Simulation summary

Within DFT (PBEsol), tetragonal SrFeO2 (P4/mmm) (+1.6% biaxial strain in the (001) plane) is found to have a net magnetization of 0.78 μB per atom.
Within DFT (PBE), cubic HfC (hafnium carbide) (Fm-3m) (on the lattice of TaC) (remark: without LO-TO splitting) is found to have a maximum zone-center phonon frequency (no LO-TO splitting) of 531 cm-1.
cubic ordered LiZnAs0.25P0.75 (P-43m) was studied in r2SCAN meta-GGA, where its enthalpy of formation equals -0.65 eV per atom.
L12 Pt3Ga (Pm-3m) (+4.5% uniaxial strain along [001]) was studied in DFT (PBE), where its cell volume per atom equals 15.5 Å^3/atom. In the lab, unstrained Pt3Ga (P4/mbm) shows a volume of 14.76 Å³/atom (diffraction).